Simulation summary

monoclinic Sn8S3Se3Te2 in Pm (-3% uniaxial strain along [100]) was studied in HSE06@PBE (remark: doubtful: the k-points may have missed a band edge, or a crossing of bands), where its calculated band gap equals 0.8 eV.
Within DFT (r2SCAN), tetragonal CaNi2As2 in I4/mmm is found to have a calculated band gap of 0.0 eV. Measurements on it find a band gap of 0 eV (a metal, no gap).
Within DFT-LDA, RbCd4P3 in R-3m (on the lattice of KCd4P3) is found to have a calculated band gap of 0.0 eV.
orthorhombic Si2N2O (disilicon dinitride oxide) in Cmc21 (+1% biaxial strain in the (001) plane) was studied in HSE06@PBE, where its calculated band gap equals 6.4 eV.
Within DFT (PBEsol), monoclinic Ga5AlN6 in Cm is found to have a calculated band gap of 2.2 eV.
Within PBE0, tetragonal MgSc2ZrO6 in P4/mmm is found to have a calculated band gap of 1.1 eV.
KNaH2Te2 in Pm was studied in PBE+D3, where its calculated band gap equals 2.2 eV.
Within PBE0@PBE, GeSi2N4 in Imma (+1.2% uniaxial strain along [100]) is found to have a calculated band gap of 3.8 eV.
Within HSE06@PBE, triclinic Cd2B2O5 (cadmium pyroborate) in P-1 is found to have a calculated band gap of 4.1 eV.
triclinic Li3AlAs2Mo2O14 in P-1 (+2.4% uniaxial strain along [001], other dimensions held) was studied in BLYP, where its calculated band gap equals 2.8 eV.
Within DFT-LDA, GeSn2N4 in P21/m (-1.5% uniaxial strain along [001]) is found to have a calculated band gap of 0.6 eV.
monoclinic NbBr4 (niobium tetrabromide) in C2/m (+4.5% biaxial strain in the (100) plane, other dimensions held) was studied in PBE0, where its calculated band gap equals 2.5 eV.
orthorhombic ordered In0.5Al0.5N in Pmn21 was studied in DFT (PBE), where its calculated band gap equals 1.1 eV. In experiments on In0.5Al0.5N (alloy, wurtzite, P63mc), the optical gap is 2.56 eV (film, sputtered on sapphire, degenerate n-type 10^20-10^21 cm-3, Burstein-Moss shifted).
tetragonal CaPbSn2O6 in P4mm was studied in DFT (PBE), where its calculated band gap equals 1.2 eV.
Within SCAN, orthorhombic Si2CN4 in Aea2 (+3.6% biaxial strain in the (001) plane, other dimensions held) is found to have a calculated band gap of 4.7 eV.
Within DFT (PBEsol), rhombohedral YLuSe2F2 in R-3m (+1.6% biaxial strain in the (0001) plane) is found to have a calculated band gap of 1.9 eV.